At the r²SCAN+rVV10 level, lithium magnesium telluride (Li₂Mg₂Te₃) [R-3m] shows a theoretical energy gap of 2.52 eV.
At the DD-r²SCANH with spin-orbit coupling level, indium gallium oxide (InGaO₃) [R3m] shows a theoretical energy gap of 4.18 eV. When InGaO3 (β-Ga2O3 type, C2/m) is measured, the band gap is 3.3 eV (approximate).
At the HSE level, Th3P4-type Th₃Sb₄ shows a theoretical energy gap of 0.24 eV.
According to HSE, LiGe₂As₃ [Cc] has a theoretical energy gap of 0.74 eV.
According to HSE, Tl₂Ge₂Te₃ [C2] has a theoretical energy gap of 0.41 eV.
At the r²SCAN+rVV10 level, Ba₂AcSbO₆ [R-3] shows a theoretical energy gap of 4.58 eV.
According to HSE, Mn3SeS2 [Imm2] has a theoretical energy gap of 3.04 eV.
At the HSE level, beryllium silicon nitride [Pmc2₁] shows a theoretical energy gap of 6.39 eV.
At the rev-vdW-DF2 level, CdIn2I8 [P-3] shows a theoretical energy gap of 0.88 eV.
At the r²SCAN+rVV10 level, ordered ZnI₁.₅Cl₀.₅ [C2] shows a theoretical energy gap of 3.51 eV.
According to HSE, Rb2NbO3F [Cm] has a theoretical energy gap of 3.29 eV.
According to HSE, marcasite-type ruthenium diantimonide [Pnnm] has a theoretical energy gap of 0.49 eV. Experiment gives RuSb2 (Pnnm) a band gap of 0.29 eV (marcasite, single crystal, electrical resistivity).